Simulation summary

rock-salt YS (Fm-3m, no. 225) by revPBE+D3 -> volume 20.1 Å³ per atom [measured: volume = 20.65 Å³/atom (diffraction)]
rhombohedral GeTe by B3LYP (remark: it relaxed far from the starting structure) -> volume 69.3 Å³ per atom [measured: GeTe (Fm-3m): volume = 26.81 Å³/atom (diffraction)]
zircon-type VYO₄, r2SCAN-optimized structure by HLE17 -> computed least direct gap 3.06 eV [measured: band gap = 3.8 eV]
monoclinic Ti₄Sm₂BaO₁₂ (Pm, no. 6) by r2SCANh -> volume 12.1 Å³ per atom